DFT results

orthorhombic Ni5In (Cmmm) | r2SCAN meta-GGA | volume 12 Å³/atom
trigonal RbPtO6I (P312) | WC | volume 17 Å³/atom
monoclinic Rb2PbZn2S4 (C2/m) | r2SCAN meta-GGA | volume 26 Å³/atom
cubic SrLaAgAl (F-43m), constrained to the SrLaAgSn lattice | r2SCAN meta-GGA (remark: doubtful) | resistivity times mean free path, ρλ (mean over directions) 16.29 10⁻¹⁶ Ω m²
tetragonal MoAg2Cu (I4/mmm), constrained to the MoRh2Cu lattice | GGA-PBEsol | mean distance to the nearest neighbour 2.646 Å | mean distance from the Ag site to its 12 nearest neighbours 2.667 Å
cubic cesium monoxide (Fm-3m), constrained to the Rb2O lattice | PBE0-1/3 | computed smallest direct gap 4.444 eV; vs observed: unstrained Cs2O (R-3m): smallest direct gap 2.2 eV (powder, 4.2 K, optical absorption)
tetragonal InGa4Sb5 (I-4) | HSE06 hybrid DFT | computed smallest direct gap 0.633 eV
triclinic Cd2Zn4Se4STe (P1) | HSE06 hybrid DFT | computed band gap 2.1 eV